crystal; symmetry; case; functional; remark; result; experimental value
ordered NbAs0.5P0.5; Imm2; (010)-oriented surface, film thickness 11.9 Å; WC; -; vacuum work function 4.35 eV; -
Pd3Li3Al2; Pmm2; silver atom occupying a palladium lattice site (site 1 of 2), substitution level 1/12; PBE; -; substitutional energy 0.81 eV; -
PdSn4; Ccce; -; PET-OMat-S (machine-learned potential); -; E_f -0.24 eV/atom; formation enthalpy -135 kJ/mol
ordered Zr0.5Ti0.5Si; Pmn21; (100)-oriented surface, film thickness 5.6 Å; LDA; doubtful: it includes the strain energy of another functional's geometry; surface energy σ 2.16 J/m²; -
MgZnO2; Pmn21; (100) surface, 9.9 Å film; PBE; -; surface energy σ 1.11 J/m²; -
cadmium orthostannate (Cd2SnO4); Pbam; (010)-oriented surface, film thickness 9.9 Å; HSE06@PBE; -; valence band maximum below the vacuum level 7.15 eV; -
GeSi2N4; Pm; neutral Ge vacancy (site 1 of 2), 28-atom cell; mBJ; doubtful; cell spin magnetic moment 4 Bohr magnetons; -
ordered Mg0.8Cd0.2Se; R3m; (11-20)-oriented surface, film thickness 6.4 Å; PBE; -; valence band maximum below the vacuum level 5.90 eV; -
SrS; -; (001) film, about 9 Å thick, with Pb for the outermost Sr; LDA; -; "mean nearest-neighbour distance 2.843 angstrom; distance between the outermost atomic planes 5.747 angstrom; d_NN between a substituted site and the rest of the film 2.811 angstrom"; -
zinc tin antimonide (ZnSnSb2); -; (110)-oriented slab, approx. thickness 9 Å, As instead of the outermost Sb; r²SCAN; -; computed band-gap energy 0.45 eV; -
Ga2Al2GeO8; C2/m; (001)-oriented surface, film thickness 22.9 Å; r²SCAN; -; "mean nearest-neighbour distance 1.825 angstrom; slab thickness d between the centres of the outermost atoms 22.12 angstrom; separation of the closest pair of atoms 1.731 angstrom"; -
MgInAlO4; R3m; -; PBE; doubtful: it includes the strain energy of another functional's geometry; E_f -2.38 eV/atom; -
CdSnSb2; P3m1; -; optB88-vdW; -; wavenumber of the lowest-lying optical phonon at the Brillouin zone centre (negative if imaginary) 29.10 cm⁻¹; -
Al3PSb2; Imm2; (100) surface, 4.2 Å film; HSE06@PBE; -; valence band maximum below the vacuum level 5.75 eV; -
ZrCoBi; F-43m; (110)-oriented surface, film thickness 10.9 Å; PBE; -; valence band maximum below the vacuum level 3.98 eV; -
WSiC2; P3m1; neutral silicon on the tungsten site (site 2 of 3), 48 atoms per supercell, pure elements as reference; r²SCAN; -; E_f -0.79 eV; -
Hg5In2Te8; I-4m2; neutral Hg interstitial, 30-atom cell, from the pure elements; PBEsol; doubtful; E_f 0.93 eV; -
Fe2CoO3; I4/mmm; -; PET-OMat-S (machine-learned potential); without LO-TO splitting; top zone-centre optical mode 489 cm⁻¹; -
CdCl2; R-3m; sheet, 1 layer; rev-vdW-DF2; -; EA 4.29 eV; -
TiWGe2Si2; F222; (110)-oriented surface, film thickness 4.1 Å; SevenNet-0 (machine-learned potential); -; surface energy σ 1.49 J/m²; -
CdSn5O6; Pmm2; antimony atom occupying a tin lattice site (site 2 of 3), substitution level 1/10; PBE; -; "cell parameter a 3.850 angstrom; lattice constant b 11.63 angstrom; lattice parameter c 4.889 angstrom; mean dopant–neighbour distance over the 4 closest atoms 2.111 angstrom; ΔV/V (per-atom volumes) -2.259 %"; -
KNa2AuO2; Pnnm; -; PBE; -; "cell parameter a 5.544 angstrom; lattice constant b 10.28 angstrom; lattice parameter c 3.974 angstrom"; a = 5.472, b = 10.256, c = 4 Å (diffraction, on the paper's own axes)
PbSiC2; P3m1; neutral lead on the silicon site (site 1 of 2), calculated in a cell of 32 atoms; PBEsol; -; "average outward relaxation of the first-neighbor shell around the defect 0.237 angstrom; largest host-atom relaxation distance 0.302 angstrom"; -
sulvanite-type copper tantalum selenide; -; -; r²SCAN; -; E_f -0.60 eV/atom; -
Ga4AlAs5; R3m; neutral Ga vacancy (site 3 of 4), 30-atom cell; PBEsol; -; "average outward relaxation of the first-neighbor shell around the defect -0.268 angstrom; largest host-atom relaxation distance 0.278 angstrom"; -
hafnium monocarbide (HfC); P63/mmc; (0001)-oriented surface, film thickness 7.0 Å; r²SCAN; -; surface energy σ 1.75 J/m²; HfC (phase not stated): mean surface energy 2.13 J/m² (1723 K, multiphase equilibrium)
B6N3As2P; P31m; -; PET-OMat-S (machine-learned potential); -; V/N 9.5 A^3/atom; -
cesium hexachlorotellurate (Cs2TeCl6); Fm-3m; -; PBE; doubtful: it includes the strain energy of another functional's geometry; E_f -1.30 eV/atom; -
K4Cl3Br; R-3m; S substituting for Br, 1 in 4; PBEsol; -; cell spin magnetic moment 1 Bohr magnetons; -
Sn3SeTe2; P-3m1; -; PBEsol; -; V/N 29.4 A^3/atom; -
Cr2TiS4; C2/m; (001)-oriented surface, film thickness 15.8 Å; r²SCAN; doubtful: it includes the strain energy of another functional's geometry; surface energy σ 1.25 J/m²; -
ordered Ga0.5Al0.5; Pm; -; PBE; -; computed band-gap energy 0.00 eV; -